First-principles data

Formula	Symmetry	Case	lab value	Theory	Result
wurtzite CdS	P6<sub>3</sub>mc	+3% biaxial strain in the (0001) plane	unstrained CdS (P63mc): band gap 2.42 eV	HSE06@PBE	theoretical band-gap energy 1.86 eV
Ga4SeS3	P3m1	+1.5% biaxial strain in the (0001) plane	-	PET-OMat-S+D3(BJ) (machine-learned potential)	E<sub>strained</sub> − E<sub>unstrained</sub> 4.090 meV per atom; direction-averaged in-plane stress σ<sub>ip</sub> (positive for tension) 1.873 GPa